DFT results

Within PET-MAD-S 1.6 (machine-learned potential), MgCd3Zn2S6 (space group P3m1) is found to have a Voigt–Reuss–Hill shear modulus of 20.25 GPa, a Young's modulus (Voigt–Reuss–Hill average) of 54.83 GPa, a second-order elastic constant C11 of 88.22 GPa, a second-order elastic constant C12 of 50.04 GPa, a second-order elastic constant C13 of 43.52 GPa and a second-order elastic constant C33 of 115.2 GPa.
Within MACE-MPA-0 (machine-learned potential), Mn3Ag2Cu5 (space group P4/mmm) is found to have a Voigt–Reuss–Hill shear modulus of 30.98 GPa, a Young's modulus (Voigt–Reuss–Hill average) of 84.52 GPa, a second-order elastic constant C11 of 142.6 GPa, a second-order elastic constant C12 of 62.69 GPa, a second-order elastic constant C13 of 107.8 GPa and a second-order elastic constant C33 of 124.3 GPa.
InGa2P3 (space group P3m1) was studied in PET-OMat-S+D3(BJ) (machine-learned potential), where its Voigt–Reuss–Hill shear modulus equals 39.82 GPa, its Young's modulus (Voigt–Reuss–Hill average) equals 101.4 GPa, its second-order elastic constant C11 equals 133.2 GPa, its second-order elastic constant C12 equals 46.38 GPa, its second-order elastic constant C13 equals 39.59 GPa and its second-order elastic constant C33 equals 152.0 GPa.
YInF6 (space group P4/mmm) was studied in PBEsol, where its Voigt–Reuss–Hill shear modulus equals 31.94 GPa, its Young's modulus (Voigt–Reuss–Hill average) equals 84.92 GPa, its second-order elastic constant C11 equals 216.0 GPa, its second-order elastic constant C12 equals 15.53 GPa and its second-order elastic constant C13 equals 16.72 GPa.
Within GFN1-xTB (tight binding), In2AlP3 (space group I-4m2) is found to have a Voigt–Reuss–Hill shear modulus of 27.84 GPa, a Young's modulus (Voigt–Reuss–Hill average) of 73.76 GPa, a second-order elastic constant C11 of 114.6 GPa, a second-order elastic constant C12 of 41.04 GPa, a second-order elastic constant C13 of 58.02 GPa and a second-order elastic constant C33 of 88.55 GPa.
Ba2PbSnO6 (space group P4/mmm) was studied in SevenNet-l3i5 (machine-learned potential), where its Voigt–Reuss–Hill shear modulus equals 71.58 GPa, its Young's modulus (Voigt–Reuss–Hill average) equals 178.0 GPa, its second-order elastic constant C11 equals 222.1 GPa, its second-order elastic constant C12 equals 62.67 GPa, its second-order elastic constant C13 equals 62.95 GPa and its second-order elastic constant C33 equals 220.4 GPa.
Within PET-OMAD-S+D3(BJ) (machine-learned potential), SbScSe2Te (space group R3m) is found to have a Voigt–Reuss–Hill shear modulus of 31.60 GPa, a Young's modulus (Voigt–Reuss–Hill average) of 78.59 GPa, a second-order elastic constant C11 of 86.71 GPa, a second-order elastic constant C12 of 23.89 GPa, a second-order elastic constant C13 of 37.50 GPa and a second-order elastic constant C33 of 90.32 GPa.
Within PET-OMat-S (machine-learned potential), TiV2WN4 (space group Pmm2) is found to have a Voigt–Reuss–Hill shear modulus of 234.4 GPa and a Young's modulus (Voigt–Reuss–Hill average) of 568.8 GPa.
Within MACE-MPA-0+D3(BJ) (machine-learned potential), Ca2ZrPbO6 (space group P4/mmm) is found to have a Voigt–Reuss–Hill shear modulus of 65.55 GPa, a Young's modulus (Voigt–Reuss–Hill average) of 171.0 GPa, a second-order elastic constant C11 of 231.6 GPa, a second-order elastic constant C12 of 132.5 GPa, a second-order elastic constant C13 of 71.52 GPa and a second-order elastic constant C33 of 295.7 GPa.
Co2NiCu (space group I4/mmm) was studied in PET-OMat-S (machine-learned potential), where its Voigt–Reuss–Hill shear modulus equals 71.90 GPa, its Young's modulus (Voigt–Reuss–Hill average) equals 190.7 GPa, its second-order elastic constant C11 equals 233.8 GPa, its second-order elastic constant C12 equals 181.9 GPa, its second-order elastic constant C13 equals 143.0 GPa and its second-order elastic constant C33 equals 244.3 GPa.
rock-salt BaO (space group Fm-3m) was studied in PET-MAD-S 1.6 (machine-learned potential), where its Voigt–Reuss–Hill shear modulus equals 40.95 GPa, its Young's modulus (Voigt–Reuss–Hill average) equals 103.7 GPa, its second-order elastic constant C11 equals 130.8 GPa, its second-order elastic constant C12 equals 45.07 GPa, its second-order elastic constant C44 equals 39.72 GPa and its Voigt-Reuss-Hill Poisson ratio ν_VRH equals 0.266. Experiment gives it a shear modulus of 35.4 GPa, a C11 of 125.7 GPa (single crystal, 293 K, ultrasonic), a C12 of 49 GPa, a C44 of 34 GPa (single crystal, single-crystal ultrasonics) and a Poisson's ratio of 0.287 (rock salt, 296 K, adiabatic, Hill average of single-crystal constants, ultrasonic pulse).
Within PET-OMat-S (machine-learned potential), Ba2FeNbO6 (space group P4/mmm) (remark: not the ground state) is found to have a Voigt–Reuss–Hill shear modulus of 87.53 GPa, a Young's modulus (Voigt–Reuss–Hill average) of 217.0 GPa, a second-order elastic constant C11 of 273.4 GPa, a second-order elastic constant C12 of 89.07 GPa, a second-order elastic constant C13 of 86.13 GPa and a second-order elastic constant C33 of 195.5 GPa.
K2SrC2O6 (space group R-3m) was studied in LDA+U, where its Voigt–Reuss–Hill shear modulus equals 21.73 GPa, its Young's modulus (Voigt–Reuss–Hill average) equals 58.08 GPa, its second-order elastic constant C11 equals 118.0 GPa, its second-order elastic constant C12 equals 47.19 GPa and its second-order elastic constant C13 equals 40.36 GPa.
Within PBE, ordered Hg0.5Zn0.5Se (space group R3m) (remark: doubtful) is found to have a Voigt–Reuss–Hill shear modulus of 17.87 GPa, a Young's modulus (Voigt–Reuss–Hill average) of 47.74 GPa, a second-order elastic constant C11 of 73.06 GPa, a second-order elastic constant C12 of 35.36 GPa, a second-order elastic constant C13 of 32.82 GPa and a second-order elastic constant C33 of 90.06 GPa.
Within PET-MAD-S 1.6 (machine-learned potential), ordered Hf0.25Zr0.25Ti0.5N (space group Cm) is found to have a Voigt–Reuss–Hill shear modulus of 140.6 GPa, a Young's modulus (Voigt–Reuss–Hill average) of 349.6 GPa, a Voigt-Reuss-Hill Poisson ratio ν_VRH of 0.243, a polycrystalline longitudinal sound velocity of 7.152 km/s, an isotropic aggregate VS of 4.169 km/s and a Debye temperature from elastic constants of 622.6 K.
β-SiC was studied in PBE+D3, where its Voigt–Reuss–Hill shear modulus equals 190.4 GPa, its Young's modulus (Voigt–Reuss–Hill average) equals 442.2 GPa, its relative energy E_rel (reference: P63mc structure) equals 0.28 meV/atom, its Voigt-Reuss-Hill Poisson ratio ν_VRH equals 0.162 and its empirically predicted hardness HV equals 28.75 GPa. Experimentally, it has a shear modulus of 191 GPa (β), a Young's modulus of 420 GPa (β), a Poisson's ratio of 0.16 (beta, ceramic, sintered, about 93% dense) and a microindentation hardness of 2500 kgf/mm² (β, cubic).
Within SevenNet-l3i5 (machine-learned potential), CaBe3O8 (space group R-3) is found to have a Voigt–Reuss–Hill shear modulus of 127.2 GPa, a Young's modulus (Voigt–Reuss–Hill average) of 363.3 GPa, a second-order elastic constant C11 of 1002 GPa, a second-order elastic constant C12 of 706.3 GPa, a second-order elastic constant C13 of 783.1 GPa and a second-order elastic constant C33 of 1085 GPa.
Within PET-MAD-S 1.6 (machine-learned potential), InP is found to have a Voigt–Reuss–Hill shear modulus of 29.85 GPa, a Young's modulus (Voigt–Reuss–Hill average) of 77.57 GPa, a second-order elastic constant C11 of 89.18 GPa, a second-order elastic constant C12 of 52.10 GPa, a second-order elastic constant C44 of 41.07 GPa and a Voigt-Reuss-Hill Poisson ratio ν_VRH of 0.299. When it is measured, the shear modulus is 34 GPa, the Young's modulus is 92 GPa (zincblende, single crystal, 300 K, any direction within (111) plane, derived from measured elastic constants, ultrasound velocity), the C11 is 101.1 GPa, the C12 is 56.1 GPa (298 K), the C44 is 46 GPa and the Poisson's ratio is 0.369 (zincblende, single crystal, 300 K, stress and transverse strain within {111} plane, from measured elastic constants, ultrasonic wave velocities).
ordered AlP0.5As0.5 (space group P-4m2) was studied in GFN1-xTB (tight binding), where its Voigt–Reuss–Hill shear modulus equals 33.36 GPa, its Young's modulus (Voigt–Reuss–Hill average) equals 86.21 GPa, its second-order elastic constant C11 equals 121.9 GPa, its second-order elastic constant C12 equals 31.89 GPa, its second-order elastic constant C13 equals 54.20 GPa and its second-order elastic constant C33 equals 97.75 GPa.
Ti5Al3N8 (space group C2/m) was studied in PET-OMat-S (machine-learned potential), where its Voigt–Reuss–Hill shear modulus equals 164.5 GPa, its Young's modulus (Voigt–Reuss–Hill average) equals 407.2 GPa, its Voigt-Reuss-Hill Poisson ratio ν_VRH equals 0.238, its polycrystalline longitudinal sound velocity equals 9.924 km/s, its isotropic aggregate VS equals 5.820 km/s and its Debye temperature from elastic constants equals 915.5 K.
Within PET-OMat-S (machine-learned potential), TaWCN (space group P3m1) is found to have a Voigt–Reuss–Hill shear modulus of 200.3 GPa, a Young's modulus (Voigt–Reuss–Hill average) of 502.9 GPa, a second-order elastic constant C11 of 553.4 GPa, a second-order elastic constant C12 of 215.5 GPa, a second-order elastic constant C13 of 214.5 GPa and a second-order elastic constant C33 of 703.1 GPa.
Within PBEsol, ordered In0.2Ga0.8Sb (space group I-4) is found to have a Voigt–Reuss–Hill shear modulus of 28.09 GPa, a Young's modulus (Voigt–Reuss–Hill average) of 70.79 GPa, a second-order elastic constant C11 of 81.17 GPa, a second-order elastic constant C12 of 30.30 GPa, a second-order elastic constant C13 of 36.09 GPa and a second-order elastic constant C33 of 75.82 GPa.
Within PET-OMAD-S (machine-learned potential), wurtzite ZnS is found to have a Voigt–Reuss–Hill shear modulus of 35.01 GPa, a Young's modulus (Voigt–Reuss–Hill average) of 90.94 GPa, a second-order elastic constant C11 of 125.4 GPa, a second-order elastic constant C12 of 56.07 GPa, a second-order elastic constant C13 of 42.62 GPa and a second-order elastic constant C33 of 145.3 GPa. Measurements on it find a shear modulus of 33.3 GPa (single crystal), a Young's modulus of 87.3 GPa (single crystal), a C11 of 124 GPa (wurtzite (2H), single crystal, 298 K), a C12 of 66.3 GPa, a C13 of 50.9 GPa and a C33 of 140.8 GPa.
2H-GaSb was studied in PET-OMat-S (machine-learned potential), where its Voigt–Reuss–Hill shear modulus equals 27.36 GPa, its Young's modulus (Voigt–Reuss–Hill average) equals 67.85 GPa, its second-order elastic constant C11 equals 82.72 GPa, its second-order elastic constant C12 equals 28.69 GPa, its second-order elastic constant C13 equals 18.88 GPa and its second-order elastic constant C33 equals 92.87 GPa. Experiment gives GaSb (F-43m) a shear modulus of 34.2 GPa (isotropic average of measured elastic constants). Experiment gives GaSb (sphalerite, F-43m) a Young's modulus of 76 GPa.